Calculated properties

1. wurtzite SiGe (P63mc), -0.8% biaxial strain in the (0001) plane: Tersoff (force field) (remark: without LO-TO splitting) highest phonon wavenumber at q = 0 (without LO–TO splitting) 455 1/cm; vs observed: Si0.5Ge0.5 (diamond-type random alloy, Fd-3m): highest zone-centre phonon 490 cm⁻¹ (film, 300 K, Raman scattering)
2. monoclinic TaY2NO8 (No. 8): MACE-MPA-0 (machine-learned potential) (remark: without LO-TO splitting) highest phonon wavenumber at q = 0 (without LO–TO splitting) 1582 1/cm
3. monoclinic KO3Cl, +2.25% shear, axes [100] and [010]: r²SCAN+D4 (remark: without LO-TO splitting) highest phonon wavenumber at q = 0 (without LO–TO splitting) 992 1/cm; vs observed: unstrained KO3Cl (P21/m): highest zone-centre phonon 982 cm⁻¹ (Raman)
4. fluorite CdF2, in the CaF2 lattice: DFT (PBE) (remark: without LO-TO splitting) highest phonon wavenumber at q = 0 (without LO–TO splitting) 274 1/cm; vs observed: unstrained CdF2 (Fm-3m): highest zone-centre phonon 315 cm⁻¹ (300 K, Raman scattering)
5. rutile SnO2 (No. 136), ε_[001] = +1.6%, uniaxial: rigid-ion Morse (force field) (remark: without LO-TO splitting) highest phonon wavenumber at q = 0 (without LO–TO splitting) 854 1/cm; vs observed: unstrained SnO2 (rutile, P42/mnm): highest zone-centre phonon 782 cm⁻¹ (single crystal, B2g)
6. trigonal Hf2As2S (No. 164): DFT (PBE) (remark: without LO-TO splitting) highest phonon wavenumber at q = 0 (without LO–TO splitting) 265 1/cm
7. GaAlNP (P3m1), -2% biaxial strain in the (0001) plane: PET-OMAD-S+D3(BJ) (machine-learned potential) (remark: without LO-TO splitting) highest phonon wavenumber at q = 0 (without LO–TO splitting) 543 1/cm
8. monoclinic Nb2Ta3C5 (No. 12): PET-OMat-S (machine-learned potential) (remark: without LO-TO splitting) highest phonon wavenumber at q = 0 (without LO–TO splitting) 632 1/cm